Calculated properties

formula  space group  case  observed  functional  remark  result
NaSn₂As₂  R-3m  +0.75% uniaxial strain parallel to [1-100]  unstrained NaSn2As2 (trigonal layered, SnAs bilayers, R-3m): a = 4.004, c = 27.594 Å (hexagonal setting, powder XRD)  PBEsol  -  lattice parameter a 4.022 Å; unit-cell edge length c 27.48 Å; mass per unit volume 5.337 g/cm3; average distance from each atom to its closest neighbor 2.764 Å; minimum first-shell coordination distance d_min of Sn 2.686 Å; longest Sn bond length in the first coordination shell 2.691 Å
Co₂Cu₅Al  R-3m  +0.75% uniaxial strain parallel to [0001]  -  PBEsol  -  lattice parameter a 2.534 Å; unit-cell edge length c 49.85 Å; mass per unit volume 8.313 g/cm3; average distance from each atom to its closest neighbor 2.521 Å; minimum first-shell coordination distance d_min of Cu 2.510 Å; longest Cu bond length in the first coordination shell 2.590 Å
MgGa  C2/m  +0.8% uniaxial strain along [001]  -  r²SCAN  doubtful: the cells may differ in a second way, such as a distortion that only some of them made, so their differences needn't come from the stated change  lattice parameter a 10.47 Å; unit-cell parameter b 3.093 Å; mass per unit volume 4.141 g/cm3; average distance from each atom to its closest neighbor 2.848 Å; minimum first-shell coordination distance d_min of Mg 2.877 Å; longest Mg bond length in the first coordination shell 3.356 Å
TaMo₆Cr  C2/m  Cmmm ordered phase  -  r²SCAN  -  lattice parameter a 6.269 Å; unit-cell parameter b 8.879 Å; unit-cell edge length c 4.431 Å; mass per unit volume 10.89 g/cm3; average distance from each atom to its closest neighbor 2.697 Å